With DFT (PBEsol), we obtain for Fe2 Np1 Si2 (space group I4/mmm) an a-axis length of 3.907 Å, a length of lattice vector c of 9.283 Å, a density ρ of 9.492 g cm⁻³, an average nearest-neighbor distance of 2.401 Å and a shortest interatomic distance d_min of 2.247 Å. Experimentally, Fe2 Np1 Si2 (I4/mmm) has a = 3.87 Å (ThCr2Si2 type). With DFT (r2SCAN), we obtain for Cd substituting for Ir in IrO2 (space group Pa-3) (12.5% Cd) an a-axis length of 4.933 Å, a mean distance between the dopant and its 6 nearest neighbours of 2.205 Å and a change in cell volume per atom of 3.210 %. Calculations on a W substitutional on Ti (site 1 of 3) in C4 Si2 Ta1 Ti5 (space group P-3m1) (sublattice concentration 1/20) with DFT (r2SCAN) yield an a-axis length of 3.079 Å, a length of lattice vector c of 17.71 Å, a mean distance between the dopant and its 3 nearest neighbours of 2.098 Å and a change in cell volume per atom of -0.355 %. Calculations on an Au substitutional on Cu in stannite Cu2CdGeSe4 (space group I-42m) (Au doping level: 12.5%) with DFT (PBEsol) yield an a-axis length of 5.761 Å, a length of lattice vector c of 11.07 Å, a mean distance between the dopant and its 4 nearest neighbours of 2.548 Å and a change in cell volume per atom of 1.530 %. Calculations on Ga1 Mg2 N4 P1 (space group Pmn21) with DFT (r2SCAN) yield an a-axis length of 6.144 Å, a lattice parameter b of 5.633 Å and a length of lattice vector c of 5.075 Å. With DFT (r2SCAN), we obtain for a Pb substitutional on Bi (site 2 of 2) in Ba1 Bi1 O3 (space group R3) (sublattice concentration 1/8) an a-axis length of 6.093 Å, a length of lattice vector c of 16.89 Å, a mean distance between the dopant and its 6 nearest neighbours of 2.221 Å and a change in cell volume per atom of -0.382 %. Calculations on Ga substituting for Hg in AgCuHgSiSe4 (space group I-4) (1 in 4) with DFT (r2SCAN) yield an a-axis length of 5.872 Å, a length of lattice vector c of 11.12 Å, a mean distance between the dopant and its 4 nearest neighbours of 2.628 Å and a change in cell volume per atom of -0.471 %. Calculations on a Sn substitutional on vanadium (10-fold site) in O7 Sr1 V3 (space group Pmmn) (sublattice concentration 1/12) with hybrid DFT (HSE06) yield an a-axis length of 5.310 Å, a lattice parameter b of 10.42 Å, a length of lattice vector c of 5.650 Å, an average distance from the dopant atom to the nearest neighboring atom of 1.854 Å and a change in cell volume per atom of 1.593 %. With DFT (r2SCAN), we obtain for Ag2H2F5 (space group Immm) an a-axis length of 3.480 Å, a lattice parameter b of 4.920 Å, a length of lattice vector c of 14.00 Å, a density ρ of 4.332 g cm⁻³, an average nearest-neighbor distance of 1.491 Å and a shortest interatomic distance d_min of 1.010 Å. Calculations on a N substitutional on O (site 4 of 4) in Bi1 Gd1 O3 (space group Cm) (N doping level: 8.33%) with DFT (PBEsol) yield an a-axis length of 8.774 Å, a lattice parameter b of 8.628 Å, a length of lattice vector c of 4.264 Å, a mean distance between the dopant and its 3 nearest neighbours of 2.299 Å and a change in cell volume per atom of -4.578 %. With hybrid DFT (HSE06), we obtain for As1 Ca1 Li1 (space group Pnma) an a-axis length of 7.231 Å, a lattice parameter b of 4.305 Å, a length of lattice vector c of 7.904 Å, a density ρ of 3.292 g cm⁻³, an average nearest-neighbor distance of 2.743 Å and a shortest interatomic distance d_min of 2.614 Å. Measurements on it find a = 7.233, b = 4.313, c = 7.895 Å (on the paper's own axes). Calculations on LuAlF6 (space group Fm-3m) with hybrid DFT (HSE06) yield an a-axis length of 7.900 Å, a density ρ of 4.256 g cm⁻³, an average nearest-neighbor distance of 1.849 Å and an average nearest-neighbor distance for fluorine atoms of 1.807 Å.